Calculated properties

Crystal & Symmetry & measured & Method & Result \\
\hline
KYI$_4$ & C2/m & - & r2SCAN+rVV10 & effective mass of electrons in the layer plane 0.68 m0; m*$_{DOS}$ (electrons) 1.7 m0; effective DOS N$_c$ (T = 300 K) 5.5e+19 cm⁻³; energy separation to the next conduction band 1.09 eV; effective mass of holes 1.3 m0; in-plane hole effective mass 1.0 m0 \\
Cs$_2$PuAs$_2$O$_6$ & C2/m & - & r2SCAN+rVV10 & effective mass of electrons in the layer plane 5.4 m0; m*$_{DOS}$ (electrons) 6.4 m0; effective DOS N$_c$ (T = 300 K) 4.1e+20 cm⁻³; CB1–CB2 separation within the CBM spin channel 0.18 eV; effective mass of holes 3.3 m0; in-plane hole effective mass 2.3 m0 \\
C8H20Cl4N2Pb & P21/c & - & r2SCAN+rVV10 & effective mass of electrons in the layer plane 0.42 m0; m*$_{DOS}$ (electrons) 1.2 m0; effective DOS N$_c$ (T = 300 K) 3.3e+19 cm⁻³; energy separation to the next conduction band 0.17 eV; effective mass of holes 0.70 m0; in-plane hole effective mass 0.47 m0 \\
MnTiS$_4$ & P2/m & - & r2SCAN+rVV10 & effective mass of electrons in the layer plane 0.84 m0; m*$_{DOS}$ (electrons) 2.7 m0; effective DOS N$_c$ (T = 300 K) 1.1e+20 cm⁻³; CB1–CB2 separation within the CBM spin channel 0.04 eV; effective mass of holes 0.33 m0; in-plane hole effective mass 0.22 m0 \\
Bi2O2Se & C2/c & Bi2O2Se (I4/mmm): hole mass 0.3 m_e (single crystal, transverse, ARPES) & r2SCAN+rVV10 & effective mass of electrons in the layer plane 0.30 m0; m*$_{DOS}$ (electrons) 0.53 m0; effective DOS N$_c$ (T = 300 K) 9.6e+18 cm⁻³; energy separation to the next conduction band 1.06 eV; effective mass of holes 1.2 m0; in-plane hole effective mass 1.1 m0 \\
TlAg$_2$MoCl$_8$ & P$\bar{1}$ & - & r2SCAN+U+rVV10 & effective mass of electrons in the layer plane 2.3 m0; m*$_{DOS}$ (electrons) 1.9 m0; effective DOS N$_c$ (T = 300 K) 6.3e+19 cm⁻³; CB1–CB2 separation within the CBM spin channel 0.29 eV; effective mass of holes 8.9 m0; in-plane hole effective mass 6.5 m0 \\
C$_6$H$_5$CuOS & P2$_1$2$_1$2$_1$ & - & r2SCAN+rVV10 & effective mass of electrons in the layer plane 0.81 m0; m*$_{DOS}$ (electrons) 1.7 m0; effective DOS N$_c$ (T = 300 K) 5.4e+19 cm⁻³; energy separation to the next conduction band 0.00 eV; effective mass of holes 1.1 m0; in-plane hole effective mass 0.76 m0 \\
NaIBr4 & C2/c & - & r2SCAN+rVV10 & effective mass of electrons in the layer plane 2.5 m0; m*$_{DOS}$ (electrons) 4.3 m0; effective DOS N$_c$ (T = 300 K) 2.2e+20 cm⁻³; energy separation to the next conduction band 0.00 eV; effective mass of holes 6.0 m0; in-plane hole effective mass 4.8 m0 \\
KHSe$_3$ & P$\bar{1}$ & - & r2SCAN+rVV10 & effective mass of electrons in the layer plane 0.42 m0; m*$_{DOS}$ (electrons) 1.5 m0; effective DOS N$_c$ (T = 300 K) 4.5e+19 cm⁻³; energy separation to the next conduction band 0.96 eV; effective mass of holes 2.2 m0; in-plane hole effective mass 2.9 m0 \\
CoScCl$_6$ & C2 & - & r2SCAN+U+rVV10 & effective mass of electrons in the layer plane 8.0 m0; m*$_{DOS}$ (electrons) 8.9 m0; effective DOS N$_c$ (T = 300 K) 6.7e+20 cm⁻³; energy separation to the next conduction band 0.04 eV; effective mass of holes 3.1 m0; in-plane hole effective mass 3.9 m0 \\
C$_{12}$H$_{14}$O$_{16}$Zn$_3$ & P$\bar{1}$ & - & r2SCAN+rVV10 & effective mass of electrons in the layer plane 6.7 m0; m*$_{DOS}$ (electrons) 10 m0; effective DOS N$_c$ (T = 300 K) 8e+20 cm⁻³; energy separation to the next conduction band 0.01 eV; effective mass of holes 12 m0; in-plane hole effective mass 14 m0 \\
Li$_2$C$_5$O$_5$·2H$_2$O & C2/c & - & r2SCAN+rVV10 & effective mass of electrons in the layer plane 6.2 m0; m*$_{DOS}$ (electrons) 7.4 m0; effective DOS N$_c$ (T = 300 K) 5.1e+20 cm⁻³; energy separation to the next conduction band 0.13 eV; effective mass of holes 3.5 m0; in-plane hole effective mass 2.4 m0 \\